Hg3O2Cl2 (P21/c): calculated and measured properties

Volume
- calculated, DFT-PBE: 20.96 Å³/atom
- calculated, r2SCAN+rVV10: 19.41 Å³/atom
- calculated, MACE-MPA-0 (machine-learned potential): 20.91 Å³/atom
- calculated, r2SCAN+D4: 19.59 Å³/atom
- calculated, DFT-r2SCAN: 19.83 Å³/atom
- lab: 19.73 Å³/atom (diffraction)
- lab: 19.60 Å³/atom (diffraction)

Density
- calculated, r2SCAN+rVV10: 8.61 g/cm³
- calculated, DFT-PBE: 7.976 g/cm³
- calculated, r2SCAN+D4: 8.53 g/cm³
- calculated, DFT-r2SCAN: 8.43 g/cm³
- lab: 8.53 g/cm³ (black monoclinic)